Measurements on ZnTe (sphalerite, F-43m) find a band gap of 2.2 eV.
Q: What does BEEF-vdW give for rock-salt ZnTe (Fm-3m)?
A: The calculated band gap is 0.00 eV.

Task: estimate the B1WC result for orthorhombic BeCu2SiSe4 (Pmm2, no. 25).
Answer: calculated band gap 0.98 eV

Q: What does HSE06+D3(BJ) give for monoclinic C18H10Br2O2S2 (P21/c, no. 14)?
A: The calculated band gap is 1.91 eV.

Task: estimate the r2SCAN+SOC result for tetragonal Np2Pd2In (P4/mbm, no. 127) (remark: not the ground state).
Answer: calculated band gap 0.00 eV

Q: What does DFT (r2SCAN) give for TiBi (P63/mmc) (started as P63/mmc)?
A: The calculated band gap is 0.00 eV.

Task: estimate the rMS-RPBEl result for rhombohedral MnRuRhGa (R3m, no. 160) (12 GPa).
Answer: calculated band gap 0.00 eV

Task: estimate the hybrid DFT (HSE06) result for tetragonal Y2CuZn4Ga3 (P-4m2, no. 115) (-1% equibiaxial strain in (100)).
Answer: calculated band gap 0.00 eV

Q: What does DD-RSH-CAM give for monoclinic ScInO3 (P2/m, no. 10)?
A: The calculated band gap is 4.94 eV.

Q: What does B3LYP give for monoclinic As4Te5 (P21/m, no. 11) (0.5 GPa)?
A: The calculated band gap is 1.71 eV.

Measurements on Zr5Pt3 (P63/mcm) find a band gap of 0 eV (a metal, no gap).
Q: What does DFT (r2SCAN) give for tetragonal Zr5Pt3 (P-4m2, no. 115)?
A: The calculated band gap is 0.00 eV.

Q: What does LAK give for monoclinic Pb3ZrNb2O9 (Cm, no. 8)?
A: The calculated band gap is 0.00 eV.

Task: estimate the DFT (r2SCAN) result for hexagonal LiZr3C2 (P63/mmc, no. 194).
Answer: calculated band gap 0.00 eV

Task: estimate the PBEsol+DMFT result for tetragonal MnAgGa2 (P4/mmm, no. 123).
Answer: calculated band gap 0.00 eV

Q: What does optB88-vdW give for tetragonal ordered Pt3Al0.5In0.5 (I4/mmm, no. 139)?
A: The calculated band gap is 0.00 eV.

Q: What does DFT-PBEsol give for α-sodium ferrite (R-3m, no. 166) (remark: not the ground state)?
A: The calculated band gap is 0.00 eV.

Task: estimate the DFT-PBEsol result for BaNiSe2O8 (R-3).
Answer: calculated band gap 1.49 eV

Task: estimate the WC result for orthorhombic SnHg3Se2Te2 (Cmm2, no. 35) (remark: doubtful: it relaxed to a cell whose proportions differ from the given one's by over 8%).
Answer: calculated band gap 0.00 eV

Experiment gives ZnP2 (P41212) a band gap of 2.21 eV (optical spectra).
Q: What does hybrid DFT (HSE06) give for rhombohedral ZnP2 (zinc diphosphide) (R3m, no. 160)?
A: The calculated band gap is 0.00 eV.

Task: estimate the DFT-PBEsol result for orthorhombic ordered In0.2Al0.8Sb (Imm2, no. 44).
Answer: calculated band gap 1.03 eV

Task: estimate the r2SCAN+rVV10 result for Hf2FeSi (I-4m2).
Answer: calculated band gap 0.00 eV

Q: What does hybrid DFT (HSE06) give for monoclinic Sr2SnH8 (C2/m, no. 12)?
A: The calculated band gap is 3.18 eV.

Task: estimate the DFT-PBEsol result for CoPdSi (P4/nmm).
Answer: calculated band gap 0.00 eV

Task: estimate the hybrid DFT (HSE06) result for orthorhombic Sn3Pb3C4Ge2 (Pmm2, no. 25) (-2% [100] uniaxial strain).
Answer: calculated band gap 0.00 eV

Task: estimate the hybrid DFT (HSE06) result for Ge4SeS3 (Pm) (Pm order with 33% unlike pairs).
Answer: calculated band gap 0.96 eV